Calculated properties

TiAgCu [I4mm, #107] by BEEF-vdW → electronic DOS in a window of about ±0.2 eV centered on the Fermi energy 0.574 states/eV per atom, mean Fermi velocity ⟨vF⟩ 2.790 10⁵ m/s, spin polarization near the Fermi level 18.40 %, largest local spin magnetic moment μ_spin 0.402 Bohr magnetons
CaNb2O6 [C2/m] by GGA-PBEsol (remark: without LO-TO splitting) → highest optical phonon frequency at Γ 847 cm⁻¹ [lab value: CaNb2O6 (Pbcn): highest zone-centre phonon 904 cm⁻¹ (powder, FT-Raman at room temperature)]
Cu2Co [P-3m1] by optPBE-vdW → electronic DOS in a window of about ±0.2 eV centered on the Fermi energy 1.110 states/eV per atom, spin polarization near the Fermi level -70.63 %, largest local spin magnetic moment μ_spin 1.511 Bohr magnetons
Sc3Mn2Zn [P4/mmm, #123] by AM05 → mean atomic volume 16.7 Å³/atom
delafossite PtCoO2, +1.5% (10-10) biaxial strain by HSE → electronic DOS in a window of about ±0.2 eV centered on the Fermi energy 0.061 states/eV per atom, E_strain 8.143 meV per atom, mean in-plane normal stress in the tension-positive convention 8.568 GPa
TiHfTaGe6 [P2, #3], external pressure of 3 GPa by r²SCAN → mean atomic volume 16.1 Å³/atom
B3P2Sb [P3m1, #156], -0.75% (0001) biaxial strain by r²SCAN → E_strain 1.872 meV per atom, mean in-plane normal stress in the tension-positive convention -2.817 GPa
In3Ga2AsSb4 [R3m, #160], -1.5% axial strain in the [0001] direction by r²SCAN → mean atomic volume 31.1 Å³/atom
MgZn2O3 [I-4m2, #119], biaxially strained by -2.25% in the (110) plane, cell otherwise fixed by PBEsol+D3 → E_strain 11.25 meV per atom, mean in-plane normal stress in the tension-positive convention -6.899 GPa
La2Zr2O5Te2 [I4/mmm, #139], external pressure of 12 GPa by HSE → computed VBM–CBM gap 1.28 eV
Ti3Mo2 [R-3m], +2% biaxial strain in the (0001) plane by r2SCAN-L → mean atomic volume 16.7 Å³/atom
Cd2HgZn3S6 [P3m1, #156], +2% (10-10) biaxial strain by GGA-PBEsol → E_strain 5.751 meV per atom, mean in-plane normal stress in the tension-positive convention 2.089 GPa
GaGe2Sb [I-42d, #122], external pressure of 3 GPa by GGA-PBEsol (remark: without LO-TO splitting) → highest optical phonon frequency at Γ 289 cm⁻¹
MoAs2 (molybdenum diarsenide) [C2/m, #12] by HISS → electronic DOS in a window of about ±0.2 eV centered on the Fermi energy 0.145 states/eV per atom
GaBF4 [I-42m, #121] by MS2 → computed Eg^dir 5.276 eV
CuBC4N4 (copper(I) tetracyanoborate) [P-43m, #215], -4.5% axial strain along [001] at fixed cross-section by r²SCAN → low-frequency dielectric constant 3.4
NaHgSbS4 [I-4] by GAM → average high-frequency dielectric constant 4.647, isotropically averaged refractive index n(λ → ∞) 2.156, ne − no 0.015
FrLuSe2 [R-3m, #166], -0.8% (10-10) biaxial strain by SCAN+rVV10 → E_strain 1.264 meV per atom, mean in-plane normal stress in the tension-positive convention -0.701 GPa
delafossite AgAlO2 [R-3m] by GGA-PBEsol → low-frequency dielectric constant 10.8
NaBiF4 [I41/amd] by GGA-PBEsol → formation energy -2.57 eV atom⁻¹
In2SnTe [I-42d, #122] by GGA-PBEsol → formation energy -0.10 eV atom⁻¹
GaAl2As3 [P3m1, #156], +0.8% (11-20) biaxial strain by HSE → computed VBM–CBM gap 1.87 eV
Hf2V3Co [R-3m, #166] by GGA-PBEsol → bulk resistivity at room temperature 41.7 uOhm cm
YAlB [Cmcm, #63] by GGA-PBEsol → formation energy -0.26 eV atom⁻¹